Computed values

Crystal; Symmetry; Case; Theory; Remark; Result; experimental value
Ti2InC; P63/mmc; -; PW91; -; average DOS within approximately ±0.2 eV of the Fermi level 0.303 states/eV per atom; -
KLiTe; No. 129; -; DFT-HSE06; -; computed bandgap 3.26 eV; -
CaRh2Ge2; No. 139; -; DFT-PBEsol; -; computed bandgap 0.00 eV; -
epsilon-TiH2; No. 139; at a pressure of 7.5 GPa; DFT-PBEsol; doubtful; "e-ph resistivity at 300 K (I ∥ ab) 18.80 μΩ cm; phonon-limited electrical resistivity ρc at 300 K 17.02 μΩ cm; electron-phonon coupling parameter 0.217"; TiH2 (Fm-3m) at ambient pressure: resistivity 71 μΩ cm (polycrystal, 298 K, AC impedance at 10 Hz)
β-cristobalite SiO2; No. 122; -; PET-OMAD-S+D3(BJ) (machine-learned potential); -; "average lattice thermal conductivity at 300 K 15.33 W/m·K; in-plane (⊥ c) lattice thermal conductivity at 300 K 16.12 W/m·K; lattice contribution to the c-axis thermal conductivity at 300 K 13.73 W/m·K; average lattice thermal conductivity of the isotopically pure crystal at 300 K 15.36 W/m·K"; "SiO2 (amorphous, fused silica): thermal conductivity 1.4 W/(m K) (bulk); SiO2 (quartz, P3121): thermal conductivity 11.1 W/(m K) (single crystal, along c, 311 K, high vacuum apparatus); SiO2 (α): thermal conductivity 6.8 W/(m K) (in the basal plane, 300 K)"
cubic Li3Sb; -; biaxially strained by +1.6% in the (001) plane, cell otherwise fixed; CHGNet 0.3.0 (machine-learned potential); -; "E_strained − E_unstrained 1.436 meV/atom; mean in-plane normal stress in the tension-positive convention 0.862 GPa"; -
In2AlAs3; I-4m2; on the lattice of In2AlP3; GW (G0W0@PBEsol); -; computed minimum direct band gap 1.685 eV; -
fluorite-type SnO2; Fm-3m; -; DFT (LDA); doubtful: the gap is so narrow that the bands may be crossed or inverted; computed bandgap 0.05 eV; SnO2 (P42/mnm): band gap 3.47 eV (298 K)